DFT results

Formula	Space group	System	Theory	Remark	Result	observed
Mo-Ru-Ni compound Mo2RuNi	P4/mmm, no. 123	Cu on the Ni site (Cu_Ni), sublattice concentration 1/8	r2SCAN meta-GGA	-	cell length a 3.788 Å; unit-cell parameter c 3.831 Å; ⟨d⟩ from the doped site to its 12 NNs 2.703 Å; atomic volume change ΔΩ/Ω_0 0.265 %	-
MgCd4Zn2Te7	Imm2	-	HSE06 hybrid DFT	-	cell length a 4.531 Å; unit-cell edge length b 4.534 Å; unit-cell parameter c 45.29 Å	-
HfCrRuAl	F-43m	Mo substituting for Cr, 1 in 8	r2SCAN meta-GGA	-	cell length a 6.294 Å; ⟨d⟩ from the doped site to its 8 NNs 2.730 Å; atomic volume change ΔΩ/Ω_0 0.746 %	-
Sr2AgGa	Amm2	K substituting for Sr (next to 4 Ag and 3 Ga), 1 in 12	r2SCAN meta-GGA	-	cell length a 4.714 Å; unit-cell edge length b 4.678 Å; unit-cell parameter c 11.54 Å; ⟨d⟩ from the doped site to its 7 NNs 3.519 Å; atomic volume change ΔΩ/Ω_0 0.951 %	-
Pb7SSe4Te2	C2/m, no. 12	-	r2SCAN meta-GGA	-	cell length a 7.656 Å; unit-cell edge length b 4.419 Å; unit-cell parameter c 25.37 Å	-
A15 Ta3Au	Pm-3n, no. 223	As on the Au site (As_Au), sublattice concentration 1/8	r2SCAN meta-GGA	-	cell length a 5.207 Å; ⟨d⟩ from the doped site to its 12 NNs 2.838 Å; atomic volume change ΔΩ/Ω_0 -0.512 %	-
In2F3	P-1	Br substituting for F (site 3 of 3), 1 in 18	DFT (PBEsol)	-	cell length a 4.730 Å; unit-cell edge length b 5.835 Å; unit-cell parameter c 7.751 Å; ⟨d⟩ from the doped site to its 5 NNs 3.019 Å; atomic volume change ΔΩ/Ω_0 5.740 %	-
Cd3Hg3S4Se2	P3m1, no. 156	-	r2SCAN meta-GGA	-	cell length a 4.242 Å; unit-cell parameter c 20.76 Å	-
TiSi2 (titanium silicide)	P3212, no. 153	Al on the Ti site (Al_Ti), sublattice concentration 1/9	r2SCAN meta-GGA	-	cell length a 4.707 Å; unit-cell parameter c 6.568 Å; ⟨d⟩ from the doped site to its 10 NNs 2.736 Å; atomic volume change ΔΩ/Ω_0 0.266 %	-
Sn3Bi12S19Cl2	P31m	far pair	r2SCAN+rVV10	-	cell length a 7.075 Å; unit-cell parameter c 21.87 Å; minimum distance between the two chlorine atoms 5.928 Å	-
ZnCr2SnO6 (zinc chromium tin oxide)	R3, no. 146	F on the O site (F_O) (site 2 of 2), sublattice concentration 1/24	r2SCAN meta-GGA	-	cell length a 5.165 Å; unit-cell parameter c 13.80 Å; ⟨d⟩ from the doped site to its 4 NNs 2.168 Å; atomic volume change ΔΩ/Ω_0 1.398 %	-
In4GaAl3Sb8 (indium gallium aluminum antimonide)	R3m, no. 160	-	r2SCAN meta-GGA	-	cell length a 8.995 Å; unit-cell parameter c 22.04 Å	-
Ga2AlN3 (gallium aluminum nitride)	Cc, no. 9	Cd on the Al site (Cd_Al), sublattice concentration 1/6	r2SCAN meta-GGA	-	cell length a 9.529 Å; unit-cell edge length b 5.509 Å; unit-cell parameter c 6.072 Å; ⟨d⟩ from the doped site to its 4 NNs 2.162 Å; atomic volume change ΔΩ/Ω_0 2.585 %	-
Rb2CdF2Cl2	I4/mmm, no. 139	-	HSE06 hybrid DFT	-	cell length a 4.616 Å; unit-cell parameter c 16.06 Å; volumetric mass density 3.807 g/cc; ⟨d_NN⟩ 2.602 Å; minimum nearest-neighbour distance 2.308 Å	-
MgHgZnS3 (magnesium mercury zinc sulfide)	P3m1, no. 156	-	r2SCAN meta-GGA	-	cell length a 3.987 Å; unit-cell parameter c 19.75 Å	-
MnZn3Te4 (manganese zinc telluride)	P-42m, no. 111	Sb on the Te site (Sb_Te), sublattice concentration 1/16	DFT (PBEsol)	-	cell length a 6.073 Å; unit-cell parameter c 6.116 Å; ⟨d⟩ from the doped site to its 4 NNs 2.598 Å; atomic volume change ΔΩ/Ω_0 -0.398 %	-
HfZr3MoC5 (hafnium zirconium molybdenum carbide)	Cm, no. 8	-	r2SCAN meta-GGA	-	cell length a 5.662 Å; unit-cell edge length b 9.807 Å; unit-cell parameter c 13.46 Å	-
SnSi13 (tin silicide)	Imm2, no. 44	As on the Si site (As_Si) (site 1 of 7), sublattice concentration 1/26	r2SCAN meta-GGA	-	cell length a 3.915 Å; unit-cell edge length b 27.29 Å; unit-cell parameter c 5.517 Å; ⟨d⟩ from the doped site to its 4 NNs 2.449 Å; atomic volume change ΔΩ/Ω_0 0.100 %	-
Zr-Ta compound ZrTa2	P63/mmc, no. 194	-	r2SCAN meta-GGA	-	cell length a 5.573 Å; unit-cell parameter c 8.946 Å	-
Ti-Cu-Al compound TiCuAl5	R3m, no. 160	-	r2SCAN meta-GGA	-	cell length a 2.800 Å; unit-cell parameter c 47.77 Å	-
CsMnF4 (cesium manganese fluoride)	P4/n, no. 85	Ni on the Mn site (Ni_Mn), sublattice concentration 1/4	r2SCAN meta-GGA	-	cell length a 7.831 Å; unit-cell parameter c 6.410 Å; ⟨d⟩ from the doped site to its 4 NNs 1.981 Å; atomic volume change ΔΩ/Ω_0 -1.958 %	-
Cr-Ir compound CrIr3	Pm-3m, no. 221	Ti on the Cr site (Ti_Cr), sublattice concentration 1/8	DFT (PBEsol)	-	cell length a 3.784 Å; ⟨d⟩ from the doped site to its 12 NNs 2.700 Å; atomic volume change ΔΩ/Ω_0 0.564 %	-
Sc2ZrS3 (scandium zirconium sulfide)	P63/mmc, no. 194	-	r2SCAN meta-GGA	-	cell length a 3.598 Å; unit-cell parameter c 18.97 Å	-
Rb2PdH4	P42/mnm	-	HSE06 hybrid DFT	-	cell length a 5.891 Å; unit-cell parameter c 8.674 Å	a = 5.827, c = 8.495 Å
Lu-Au-In compound LuAuIn	P31m, no. 157	Cd on the Au site (Cd_Au) (next to 3 In and 6 Lu), sublattice concentration 1/9	r2SCAN meta-GGA	-	cell length a 7.701 Å; unit-cell parameter c 3.850 Å; ⟨d⟩ from the doped site to its 9 NNs 3.042 Å; atomic volume change ΔΩ/Ω_0 0.845 %	-
SrV2O5 (strontium vanadium oxide)	P21/m, no. 11	Na on the Sr site (Na_Sr), sublattice concentration 1/4	r2SCAN meta-GGA	-	cell length a 5.072 Å; unit-cell edge length b 3.666 Å; unit-cell parameter c 11.23 Å; ⟨d⟩ from the doped site to its 8 NNs 2.575 Å; atomic volume change ΔΩ/Ω_0 -1.794 %	-
BaSi2 (barium silicide)	P4332, no. 212	Co on the Si site (Co_Si), sublattice concentration 1/32	r2SCAN meta-GGA	-	cell length a 6.726 Å; ⟨d⟩ from the doped site to its 3 NNs 2.318 Å; atomic volume change ΔΩ/Ω_0 -0.501 %	-
RbK2IrH6 (rubidium potassium iridium hydride)	Fm-3m, no. 225	Cs on the Rb site (Cs_Rb), sublattice concentration 1/4	r2SCAN meta-GGA	-	cell length a 8.560 Å; ⟨d⟩ from the doped site to its 6 NNs 2.622 Å; atomic volume change ΔΩ/Ω_0 2.167 %	-
Y-Mn-Al compound YMnAl3	Pm-3m, no. 221	-	r2SCAN meta-GGA	-	cell length a 4.516 Å; volumetric mass density 4.052 g/cc; ⟨d_NN⟩ 2.445 Å; Y–neighbour distance averaged over the 12 closest atoms 3.194 Å	-
La-Co compound LaCo	P63/mmc, no. 194	Au on the Co site (Au_Co), sublattice concentration 1/16	DFT (PBEsol)	doubtful	cell length a 4.659 Å; unit-cell parameter c 4.677 Å; ⟨d⟩ from the doped site to its 2 NNs 2.479 Å; atomic volume change ΔΩ/Ω_0 2.017 %	-
A15 V3Sb	Pm-3n, no. 223	In on the Sb site (In_Sb), sublattice concentration 1/8	r2SCAN meta-GGA	-	cell length a 4.911 Å; ⟨d⟩ from the doped site to its 12 NNs 2.761 Å; atomic volume change ΔΩ/Ω_0 0.366 %	-
Sr-Ag-In compound Sr3Ag2In9	C2/m, no. 12	-	r2SCAN meta-GGA	-	cell length a 14.93 Å; unit-cell edge length b 10.74 Å; unit-cell parameter c 4.875 Å	-